Simulation summary

Formula, Space group, Case, Method, Remark, Result, observed
C8TiV7(100) slab, "Fm-3m, no. 225", -, r2SCAN, -, surface energy γ 1.35 J/m2, -
Ba6Ag5, Immm, (100) surface, r2SCAN, -, surface energy γ 0.45 J/m2, -
Ca3Cr2Si3O12, Ia-3d, -, r2SCAN+U, -, ΔEf -3.15 eV/atom, "formation enthalpy = -6034.6 kJ/mol (uvarovite, 298 K)"
As2MnO7Zn, "P21/c, no. 14", -, r2SCAN+U, -, modulus of rigidity 41 GPa; tensile modulus 110 GPa, -
GePtZr, "Pnma, no. 62", -, r2SCAN, -, B0 182 GPa, -
Rb3Bi7O9Te3, P63, -, r2SCAN, -, magnetic moment per atom 0.00 μB per atom, -
Bi2C3In2Ti2Zr4, "P-3m1, no. 164", -, r2SCAN, -, ΔEf -0.71 eV/atom, -
O28Ru8Sr5, "P-1, no. 2", -, r2SCAN, -, modulus of rigidity 27 GPa; tensile modulus 73 GPa, -
NaHf5Ti2Si7Te7, C2/c, -, r2SCAN, -, volume per atom 24.4 Å^3/atom, -
InMg11S4Se8(032) slab, "P1, no. 1", -, r2SCAN, perhaps lowered by a distortion, surface energy γ 0.60 J/m2, -
SnSi2O5, Pnna, -, HSE06, -, ΔEf -2.41 eV/atom, -
hafnium(IV) silicate (HfSiO4), "P21/c, no. 14", -, r2SCAN, -, volume per atom 10.3 Å^3/atom, HfSiO4 (I41/amd): volume = 10.73 Å³/atom (diffraction)
Sb3Sc5Zn, "P63/mcm, no. 193", -, r2SCAN+rVV10, -, average vacancy-set energy 1.13 eV, -
Co2GaHo(001) slab, "Pmma, no. 51", -, RPBE, -, DFT-RPBE adsorption energy E_ads of H -0.23 eV; DFT-RPBE adsorption energy E_ads of N -0.35 eV; RPBE adsorption energy difference E_ads(H) − E_ads(N) 0.12 eV, -
Sc2WRu5B2, P4/mbm, (100) surface, r2SCAN, -, WF 3.88 eV, -
RbTe20Y7, "C2/c, no. 15", -, r2SCAN+rVV10, -, magnetic moment per atom 0.00 μB per atom, -